Relaxed structures from a DFT study of InGaZnO4 (R3m) with W on 4% of the In sites (4.9×10²⁰ cm⁻³); crystal with Ga and Zn in separate layers, periodic array of neutral dopants, at the undoped r2SCAN lattice

They can include metastable forms, forms that only their symmetry keeps from distorting, and reference structures, such as a clean host or a free molecule. Many lattices were held, and may come from another functional.

A doped cell (25 Ga, 24 In, 100 O, 1 W and 25 Zn atoms, net moment 2.2 μB), relaxed in r2SCAN on the undoped crystal's lattice:
175
Lattice="0 -9.557 -8.5883 8.2766 -4.7785 8.5883 -8.2766 -4.7785 8.5883" pbc="T T T"
Ga -1.667 -10.506 -6.074
Ga 1.653 -10.514 -6.066
Ga -0.008 -7.65 -6.056
O -0.017 -9.567 -6.039
O -1.752 -10.457 -4.068
O 1.657 -10.516 -4.112
O -0.005 -7.649 -4.094
In -4.975 -12.437 -3.045
In -1.646 -12.437 -3.045
In 1.661 -12.428 -3.045
In 4.966 -12.425 -3.047
W -3.311 -9.557 -3.017
In 0.015 -9.559 -3.045
In 3.314 -9.556 -3.04
In -1.649 -6.676 -3.045
In 1.661 -6.686 -3.031
In 0.003 -3.821 -3.04
O -0.009 -11.463 -1.991
O 3.309 -11.468 -1.986
O -3.311 -11.369 -2.013
O -1.741 -8.651 -2.013
O 1.649 -8.602 -1.976
O -0.004 -5.739 -1.976
Zn -3.311 -11.458 -0.01
Zn 0.005 -11.471 -0.012
Zn 3.313 -11.472 -0.022
Zn -4.957 -8.607 -0.01
Zn -1.664 -8.607 -0.01
Zn 1.657 -8.602 -0.006
Zn 0 -5.732 -0.006
O -4.961 -12.416 0.54
O -1.66 -12.416 0.54
O 4.966 -12.419 0.545
O -0.009 -9.557 0.54
O -1.66 -6.698 0.54
O 1.663 -12.428 0.564
O -3.311 -9.557 0.559
O 3.31 -9.57 0.556
O 1.654 -6.691 0.551
O -0.011 -3.817 0.556
Ga -3.311 -15.29 2.521
Ga 0.002 -15.292 2.522
Ga 3.322 -15.285 2.514
O -4.969 -14.332 2.5
O -1.652 -14.332 2.5
O 1.672 -14.345 2.55
O 4.966 -14.336 2.453
Ga -4.967 -12.423 2.522
Ga -1.655 -12.423 2.522
Ga 1.663 -12.429 2.533
Ga 4.966 -12.437 2.514
O -6.628 -11.472 2.504
O -3.311 -11.469 2.508
O 0.006 -11.472 2.504
O 3.328 -11.478 2.55
O 6.604 -11.478 2.55
Ga -6.62 -9.558 2.522
Ga -3.311 -9.557 2.532
Ga -0.001 -9.558 2.522
Ga 3.313 -9.558 2.522
Ga 6.619 -9.558 2.522
O -4.967 -8.601 2.508
O -1.655 -8.601 2.508
O 1.654 -8.606 2.5
O 4.966 -8.602 2.504
Ga -4.964 -6.69 2.522
Ga -1.657 -6.69 2.522
Ga 1.654 -6.691 2.521
Ga 4.966 -6.689 2.52
O -3.311 -5.727 2.504
O -0.005 -5.733 2.5
O 3.309 -5.735 2.504
Ga -3.311 -3.814 2.533
Ga 0 -3.82 2.522
Ga 3.311 -3.823 2.52
O 1.655 -2.867 2.504
O -1.655 -2.848 2.55
O -3.311 -15.288 4.474
O -0.001 -15.294 4.476
O 3.408 -15.235 4.52
O 4.966 -12.536 4.52
O -4.969 -12.424 4.479
O -1.653 -12.424 4.479
O 1.661 -12.427 4.494
O -6.623 -9.559 4.479
O -3.311 -9.557 4.48
O 0.001 -9.559 4.479
O 3.312 -9.554 4.476
O 6.62 -9.554 4.476
O -4.965 -6.688 4.479
O -1.657 -6.688 4.479
O 1.653 -6.691 4.474
O 4.966 -6.689 4.473
O -3.311 -3.817 4.494
O 0.003 -3.823 4.476
O 3.312 -3.823 4.473
In -0.006 -17.206 5.543
In -1.659 -14.334 5.549
In 1.64 -14.337 5.543
In 3.305 -11.454 5.543
In 1.652 -8.599 5.549
In 4.966 -8.594 5.543
In -6.622 -5.738 5.549
In 0 -5.738 5.549
In 3.311 -5.734 5.542
In 6.621 -5.734 5.542
In -3.311 -11.468 5.551
In -0.006 -11.465 5.557
In -4.966 -8.601 5.551
In -1.656 -8.601 5.551
In -3.311 -5.741 5.557
O -1.654 -16.247 6.602
O 1.665 -16.241 6.597
O -3.311 -13.381 6.611
O 0.006 -13.381 6.612
O 3.396 -13.429 6.575
O -4.965 -10.512 6.611
O -1.657 -10.512 6.611
O 1.659 -10.517 6.612
O 4.966 -10.524 6.597
O -6.622 -7.645 6.611
O -3.311 -7.647 6.611
O 0.001 -7.645 6.611
O 3.311 -7.647 6.602
O 6.621 -7.647 6.602
O -4.964 -4.773 6.612
O -1.657 -4.773 6.612
O 1.654 -4.777 6.602
O 4.966 -4.779 6.603
Zn -1.657 -16.25 8.567
Zn 1.65 -16.25 8.577
Zn -3.311 -13.384 8.58
Zn -0.002 -13.381 8.583
Zn -4.965 -10.512 8.579
Zn -1.656 -10.512 8.579
Zn 1.655 -10.51 8.583
Zn 4.966 -10.507 8.577
Zn -6.624 -7.644 8.58
Zn -3.311 -7.647 8.579
Zn 0.003 -7.644 8.58
Zn 3.313 -7.642 8.567
Zn 6.619 -7.642 8.567
Zn -4.968 -4.78 8.583
Zn -1.653 -4.78 8.583
Zn 1.659 -4.778 8.567
Zn 4.966 -4.779 8.569
O -1.654 -14.348 9.144
O 1.664 -14.335 9.128
O -3.311 -11.472 9.138
O 0.001 -11.469 9.139
O 3.315 -11.477 9.128
O -4.969 -8.6 9.138
O -1.652 -8.6 9.138
O 1.667 -8.596 9.144
O -6.632 -5.727 9.144
O -3.311 -5.733 9.139
O 0.01 -5.727 9.144
O 3.306 -5.737 9.133
O 6.626 -5.737 9.133
O -0.008 -17.207 9.152
O 4.966 -8.593 9.152
O 0.001 -13.384 11.089
Ga 0.001 -11.469 11.109
O -1.654 -10.513 11.092
O 1.66 -10.512 11.089
Ga -1.656 -8.602 11.108
Ga 1.655 -8.599 11.11
O -3.311 -7.644 11.092
O 0.001 -7.645 11.093
O 3.311 -7.626 11.138
O 0.003 -11.47 13.062
O -1.656 -8.602 13.061
O 1.652 -8.601 13.064
O 0.001 -9.556 15.19
Zn -0.004 -9.557 17.155

A doped cell (25 Ga, 24 In, 100 O, 1 W and 25 Zn atoms), relaxed in r2SCAN on the undoped crystal's lattice:
175
Lattice="0 -9.557 -8.5883 8.2766 -4.7785 8.5883 -8.2766 -4.7785 8.5883" pbc="T T T"
Ga -1.672 -10.503 -6.097
Ga 1.652 -10.515 -6.069
Ga -0.016 -7.655 -6.052
O -0.028 -9.573 -6.012
O 1.659 -10.517 -4.114
O -1.816 -10.42 -4.052
O -0.019 -7.657 -4.078
In -4.984 -12.447 -3.051
In -1.637 -12.447 -3.051
In 1.665 -12.43 -3.052
In 4.966 -12.426 -3.053
In 0.029 -9.561 -3.051
In -1.644 -6.663 -3.051
W -3.311 -9.557 -2.99
In 3.317 -9.555 -3.038
In 1.664 -6.685 -3.023
In 0.005 -3.819 -3.038
O -0.024 -11.454 -2.001
O 3.307 -11.47 -1.992
O -3.311 -11.299 -2.003
O -1.802 -8.686 -2.003
O 1.646 -8.604 -1.973
O -0.007 -5.741 -1.973
Zn -3.311 -11.453 0.02
Zn 0.01 -11.474 -0.012
Zn 3.311 -11.473 -0.035
Zn -4.953 -8.609 0.02
Zn -1.669 -8.609 0.02
Zn 1.659 -8.603 -0.001
Zn 4.966 -8.608 -0.006
Zn 0 -5.73 -0.001
Zn 1.65 -2.864 -0.006
O -4.964 -12.413 0.537
O -1.657 -12.413 0.537
O 4.966 -12.413 0.533
O -0.011 -9.561 0.537
O -1.664 -6.697 0.537
O 1.653 -6.692 0.549
O 1.669 -12.432 0.568
O -3.311 -9.557 0.573
O 3.309 -9.579 0.558
O -0.02 -3.813 0.558
O 4.966 -14.336 2.416
Ga -3.311 -15.289 2.519
Ga 0.004 -15.294 2.519
Ga 3.328 -15.281 2.491
O -4.972 -14.331 2.495
O -1.649 -14.331 2.495
Ga -4.971 -12.423 2.526
Ga -1.651 -12.423 2.526
Ga 1.671 -12.433 2.536
Ga 4.966 -12.444 2.491
O -6.638 -11.478 2.511
O -3.311 -11.472 2.503
O 0.016 -11.478 2.511
Ga -6.622 -9.562 2.526
Ga -3.311 -9.557 2.547
Ga 0.001 -9.562 2.526
Ga 3.314 -9.559 2.519
Ga 6.618 -9.559 2.519
O -4.969 -8.599 2.503
O -1.652 -8.599 2.503
O 1.654 -8.609 2.495
O 4.966 -8.603 2.501
Ga -4.963 -6.687 2.526
Ga -1.659 -6.687 2.526
Ga 1.653 -6.691 2.519
Ga 4.966 -6.688 2.515
O -3.311 -5.716 2.511
O -0.007 -5.731 2.495
O 3.308 -5.736 2.498
Ga -3.311 -3.804 2.536
Ga 0 -3.819 2.519
Ga 3.312 -3.824 2.515
O 1.654 -2.866 2.501
O 1.684 -14.351 2.576
O 3.338 -11.485 2.576
O 6.594 -11.485 2.576
O -1.656 -2.835 2.576
O -3.311 -15.286 4.472
O -0.003 -15.296 4.474
O 3.471 -15.199 4.536
O 4.966 -12.609 4.536
O -4.97 -12.423 4.482
O -1.651 -12.423 4.482
O 1.674 -12.435 4.51
O -6.623 -9.561 4.482
O -3.311 -9.557 4.486
O 0.001 -9.561 4.482
O 3.313 -9.552 4.474
O 6.619 -9.552 4.474
O -4.963 -6.687 4.482
O -1.658 -6.687 4.482
O 1.651 -6.692 4.472
O 4.966 -6.688 4.468
O -3.311 -3.801 4.51
O 0.006 -3.824 4.474
O 3.313 -3.824 4.468
In -0.01 -17.208 5.537
In 1.626 -14.34 5.537
In 3.3 -11.441 5.537
In 4.966 -8.59 5.537
In 3.312 -5.733 5.535
In 6.62 -5.733 5.535
In -1.662 -14.333 5.55
In -3.311 -11.468 5.559
In -0.009 -11.463 5.566
In -4.966 -8.601 5.559
In -1.655 -8.601 5.559
In 1.65 -8.597 5.55
In -6.622 -5.741 5.55
In -3.311 -5.745 5.566
In 0.001 -5.741 5.55
O -1.652 -16.248 6.596
O 1.679 -16.233 6.587
O 3.457 -13.465 6.585
O -3.311 -13.382 6.615
O 0.009 -13.383 6.615
O -4.964 -10.511 6.614
O -1.658 -10.511 6.614
O 1.662 -10.519 6.615
O 4.966 -10.541 6.587
O -6.624 -7.644 6.615
O -3.311 -7.648 6.614
O 0.002 -7.644 6.615
O 3.313 -7.648 6.596
O 6.618 -7.648 6.596
O -4.964 -4.769 6.615
O -1.658 -4.769 6.615
O 1.654 -4.775 6.596
O 4.966 -4.779 6.598
Zn -1.656 -16.251 8.553
Zn 1.646 -16.252 8.576
Zn -0.004 -13.382 8.587
Zn -4.965 -10.512 8.582
Zn -1.656 -10.512 8.582
Zn 1.655 -10.509 8.587
Zn 4.966 -10.502 8.576
Zn -3.311 -7.647 8.582
Zn 0.005 -7.642 8.583
Zn 3.314 -7.643 8.553
Zn 6.618 -7.643 8.553
Zn -4.97 -4.781 8.587
Zn -1.652 -4.781 8.587
Zn 1.659 -4.777 8.553
Zn 4.966 -4.779 8.56
O -1.654 -14.358 9.146
O 1.666 -14.34 9.125
O -3.311 -11.475 9.135
O 0.003 -11.47 9.137
O 3.32 -11.476 9.125
O -4.971 -8.598 9.135
O -1.65 -8.598 9.135
O 1.675 -8.592 9.146
O -6.64 -5.722 9.146
O -3.311 -5.731 9.137
O 0.018 -5.722 9.146
O 3.301 -5.74 9.121
O 6.631 -5.74 9.121
O -0.013 -17.21 9.157
O 4.966 -8.586 9.157
O 0.001 -13.387 11.084
Ga 0.002 -11.47 11.108
O -1.653 -10.514 11.086
O 1.662 -10.51 11.084
Ga -1.657 -8.602 11.103
Ga 1.655 -8.597 11.107
O -3.311 -7.643 11.086
O 0.001 -7.645 11.089
O 3.311 -7.613 11.165
O 0.004 -11.471 13.06
O -1.657 -8.602 13.056
O 1.65 -8.602 13.062
O 0.001 -9.553 15.184
Zn -0.004 -9.555 17.142
